* KLaNb₂O₆ (I4̄2m): WC density of states N(E) averaged over approximately EF ± 0.2 eV 0.287 states/eV per atom
* CeIr₃B (Pm3̄m), biaxial ε∥ = -1.6%, (001) plane: r²SCAN density of states N(E) averaged over approximately EF ± 0.2 eV 1.077 states/eV per atom, DOS spin polarization near EF 74.26 %, maximum local spin moment 0.381 Bohr magnetons
* Nb₂V₂B₃ (C2/m): r²SCAN density of states N(E) averaged over approximately EF ± 0.2 eV 0.415 states/eV per atom
* La₂Li₃AlSn₄ (P4̄m2): SCAN density of states N(E) averaged over approximately EF ± 0.2 eV 0.116 states/eV per atom
* TiPdSi2 (P4/mmm): LDA density of states N(E) averaged over approximately EF ± 0.2 eV 0.455 states/eV per atom, mean Fermi velocity ⟨vF⟩ 4.349 10⁵ m/s
* Ni₂CoSi (F4̄3m): PBEsol density of states N(E) averaged over approximately EF ± 0.2 eV 1.085 states/eV per atom, mean Fermi velocity ⟨vF⟩ 1.877 10⁵ m/s, C11 236.1 GPa, C12 251.1 GPa, C44 130.7 GPa
* Mn₃As (P6₃22): rMS-RPBEl (remark: not the ground state; doubtful: the cells may be in different spin or electronic states, so their differences needn't come from the stated change) density of states N(E) averaged over approximately EF ± 0.2 eV 0.757 states/eV per atom, DOS spin polarization near EF 30.65 %, maximum local spin moment 2.028 Bohr magnetons
* Cu₂GeS₃ (copper germanium sulphide) (Imm2): vdW-DF3-opt1 density of states N(E) averaged over approximately EF ± 0.2 eV 0.097 states/eV per atom
* ScPd2Sb (Fm-3m): HSE06 density of states N(E) averaged over approximately EF ± 0.2 eV 0.202 states/eV per atom, mean Fermi velocity ⟨vF⟩ 5.808 10⁵ m/s
* AmOCl (americium(III) oxychloride) (P4/nmm): r²SCAN (remark: doubtful) density of states N(E) averaged over approximately EF ± 0.2 eV 0.689 states/eV per atom, DOS spin polarization near EF 100 %
* VB₂ (vanadium diboride) (R3̄m): rMS-RPBEl density of states N(E) averaged over approximately EF ± 0.2 eV 0.194 states/eV per atom
* HfPt3Zn2 (P4/mmm): PBEsol density of states N(E) averaged over approximately EF ± 0.2 eV 0.465 states/eV per atom
* L10 CoPt (P4/mmm), +4.5% biaxial strain in the (001) plane: rSCAN density of states N(E) averaged over approximately EF ± 0.2 eV 0.939 states/eV per atom, mean Fermi velocity ⟨vF⟩ 3.576 10⁵ m/s, DOS spin polarization near EF -74.10 %, maximum local spin moment 2.183 Bohr magnetons, energy difference ΔE with respect to the unstrained lattice 49.55 meV atom⁻¹, direction-averaged in-plane stress σip (positive for tension) 11.56 GPa; vs observed: CoPt (P4/mmm): ordered moment = 1.7 μB (for Co, on a powder)
* LaCo (P6₃/mmc), biaxial ε∥ = -1%, (0001) plane: PBEsol density of states N(E) averaged over approximately EF ± 0.2 eV 0.727 states/eV per atom, mean Fermi velocity ⟨vF⟩ 3.665 10⁵ m/s, DOS spin polarization near EF -7.05 %, maximum local spin moment 0.658 Bohr magnetons, MAE per atom (> 0 for easy axis) -0.241 meV atom⁻¹, magnetocrystalline anisotropy energy per unit volume (positive values favor an easy axis) -1.817 MJ/m³
* Sc₄RhNi₂Zn (R3̄m): r²SCAN density of states N(E) averaged over approximately EF ± 0.2 eV 0.598 states/eV per atom
* CoCu₂Ni₂ (I4mm): PBEsol density of states N(E) averaged over approximately EF ± 0.2 eV 0.967 states/eV per atom, DOS spin polarization near EF -48.96 %, maximum local spin moment 1.653 Bohr magnetons
* Mg₂Sc₆O (Fm3̄m): WC density of states N(E) averaged over approximately EF ± 0.2 eV 1.103 states/eV per atom
* NbAu₅ (Cmmm), biaxial ε∥ = +2%, (001) plane: LDA density of states N(E) averaged over approximately EF ± 0.2 eV 0.840 states/eV per atom
* CaAg₂Al (P6₃/mmc): PBEsol+D3(BJ) density of states N(E) averaged over approximately EF ± 0.2 eV 0.401 states/eV per atom
* TaW₇ (Cmmm): LAK density of states N(E) averaged over approximately EF ± 0.2 eV 0.329 states/eV per atom
* Ag₂Al (Pmmn), (001) in-plane biaxial strain of -1.5%, no out-of-plane cell relaxation: MS2 density of states N(E) averaged over approximately EF ± 0.2 eV 0.308 states/eV per atom
* LiVC₂O₆ (R3̄): PBEsol+SOC density of states N(E) averaged over approximately EF ± 0.2 eV 0.526 states/eV per atom, maximum local spin moment 1.857 Bohr magnetons, largest single-atom μ_orb (magnitude) 0.049 Bohr magnetons
* Mn₂RhAuSb₂ (P4̄m2): mBEEF density of states N(E) averaged over approximately EF ± 0.2 eV 0.372 states/eV per atom, DOS spin polarization near EF 33.62 %, maximum local spin moment 4.166 Bohr magnetons
* TiAl3-type TaPd₃, at 10 gigapascals: PBEsol density of states N(E) averaged over approximately EF ± 0.2 eV 0.342 states/eV per atom, mean Fermi velocity ⟨vF⟩ 5.462 10⁵ m/s
* WCo₂Ni (P4/mmm), uniaxial [001] strain of +1.2%: r²SCAN (remark: doubtful: the average over energy may be far from the value at the Fermi level itself, and can even change the other way) density of states N(E) averaged over approximately EF ± 0.2 eV 0.500 states/eV per atom
* CaMn2NP (Cmcm): r²SCAN density of states N(E) averaged over approximately EF ± 0.2 eV 0.531 states/eV per atom, DOS spin polarization near EF 31.65 %, maximum local spin moment 2.738 Bohr magnetons
* Cu₃Ag (Pmm2): HSE06 density of states N(E) averaged over approximately EF ± 0.2 eV 0.233 states/eV per atom
* Ni₃Cu₃Sn₂ (Pmmm): HSE06 density of states N(E) averaged over approximately EF ± 0.2 eV 0.373 states/eV per atom
* Ta2N (P-31m), +2.4% uniaxial strain along [1-100]: HSE06 density of states N(E) averaged over approximately EF ± 0.2 eV 0.275 states/eV per atom, energy difference ΔE with respect to the unstrained lattice 9.045 meV atom⁻¹, axial stress under uniaxial loading (tensile positive) 9.438 GPa
* Nb₃S (Pm3̄n): r²SCAN density of states N(E) averaged over approximately EF ± 0.2 eV 0.513 states/eV per atom
* YTiGe (P4/nmm): r2SCAN+SOC density of states N(E) averaged over approximately EF ± 0.2 eV 0.931 states/eV per atom
* Nb₂CoAl₄ (Cm): LDA density of states N(E) averaged over approximately EF ± 0.2 eV 0.620 states/eV per atom, DOS spin polarization near EF -5.72 %, maximum local spin moment 0.334 Bohr magnetons